In the lab, AsS (C2/c) shows a volume of 25.07 Å³/atom (diffraction). With rev-vdW-DF2, we obtain for AsS (space group C2/c) a volume of 24.8 Å³ per atom.
With MACE-MPA-0 (machine-learned potential), we obtain for Y5ScFe2O2 (space group Amm2) a bulk modulus of 61 GPa.
Calculations on MgMn3Hg2Te6 (space group C2) (on the lattice of MgCd3Hg2Te6) with HSE yield a mean distance to the nearest neighbour of 2.820 Å and a mean distance from the Mn site to its 4 nearest neighbours of 2.808 Å.
Calculations on Fe3Pd3Pt2Ni2 (space group Pm) (+3.6% [100]/[010] shear strain) with GGA-PBEsol yield a magnetic moment of 1.17 μB per atom.
Calculations on CaCu4Sb2 (space group P42/mnm) with rev-vdW-DF2 yield a density of states within about 0.4 eV of the Fermi level of 0.280 states/eV per atom.
With r²SCAN, we obtain for LaIrPd (space group Imma) (+4.5% (001) biaxial strain, out-of-plane dimension fixed) a mean distance to the nearest neighbour of 2.938 Å, a shortest distance from La to its first shell of neighbours of 3.207 Å and a longest distance from La to its first shell of neighbours of 3.521 Å.
With r²SCAN+D3(BJ), we obtain for C8H12S4 (space group P-1) (P = 4.5 GPa) (remark: doubtful: the cell isn't fully relaxed) an electron effective mass of 1.42 electron masses.
With LDA, we obtain for SrTl2As2 (space group R-3m) a density of states within about 0.2 eV of the Fermi level of 0.072 states/eV per atom.
With r²SCAN, we obtain for Sc3VRu4 (space group R-3m) ((0001) in-plane biaxial strain of -0.75%) a volume of 15.4 Å³ per atom.
With DD-r²SCANH, we obtain for C16H22O8 (space group P-1) a theoretical smallest direct gap of 5.766 eV.
Calculations on C26H12Se8 (space group P-1) (lattice parameters set to C26H12S8 values) with DD-RSH-CAM yield a theoretical band gap of 2.19 eV.
Calculations on Ga4AlN2As3 (space group Imm2) with PET-MAD-S 1.6 (machine-learned potential) yield a shear modulus (Hill average) of 57.91 GPa, a Young's modulus (Hill average) of 146.0 GPa, a Poisson's ratio (Hill average) of 0.261, a Vickers hardness (empirical estimate) of 8.744 GPa, a longitudinal speed of sound in a polycrystal of 5.774 km/s and a transverse speed of sound in a polycrystal of 3.285 km/s.
With LDA, we obtain for SrGe2I6 (space group C2/m) ((001) in-plane biaxial strain of +1%) a volume of 36.6 Å³ per atom.
Calculations on Hg4PbSe2Te3 (space group R3m) with r²SCAN yield a density of 7.295 g/cm³, a mean distance to the nearest neighbour of 2.798 Å, a lattice constant a of 4.590 Å, a lattice constant c of 58.02 Å and a mean distance from the Pb site to its 4 nearest neighbours of 3.019 Å.
With MACE-MPA-0 (machine-learned potential), we obtain for Rh3GaC (space group Pm-3m) a volume of 13.0 Å³ per atom.
With LDA, we obtain for SrAuPb2Ge (space group I4mm) a density of states within about 0.2 eV of the Fermi level of 0.432 states/eV per atom.
Calculations on Ca4Co3Ir3Pb2 (space group R-3m) (+3% biaxial strain in the (0001) plane, other dimensions held) with GGA-PBEsol yield a magnetic moment of 0.28 μB per atom.
With LDA, we obtain for MgCuInTe3 (space group Cm) a hole mass (harmonic mean over directions) of 0.200 m_e.
Calculations on Sn2BiNbO6 (space group R3) (ε_[11-20] = +4.5%, uniaxial) with rev-vdW-DF2 yield an electron effective mass of 1.42 electron masses.
Calculations on MgFeCl6 (space group R-3) with r²SCAN yield a largest spin moment on one atom of 3.625 μB.
As measured, PbMoO4 (wulfenite, I41/a) at ambient pressure has a = 5.435, c = 12.11 Å. As measured, PbMoO4 (wulfenite, tetragonal, I41/a) at ambient pressure has a density of 6.816 g/cm³ (X-ray). With r²SCAN, we obtain for PbMoO4 (space group I41/a) (P = 16 GPa) a lattice constant a of 5.258 Å, a lattice constant c of 11.13 Å, a density of 7.924 g/cm³, a mean distance to the nearest neighbour of 1.885 Å and a mean distance from the Pb site to its 8 nearest neighbours of 2.466 Å.
Calculations on TaNb2Si3Ge3 (space group C2) with SevenNet-l3i5 (machine-learned potential) (remark: without LO-TO splitting) yield a highest zone-center phonon of 358 cm⁻¹.
With B3LYP, we obtain for ClF (space group P21/c) a theoretical band gap of 4.16 eV.
Calculations on CoCu4Al7 (space group Cmm2) with MACE-MPA-0 (machine-learned potential) yield a lowest optical phonon at the zone centre (negative if imaginary) of -68.67 cm⁻¹.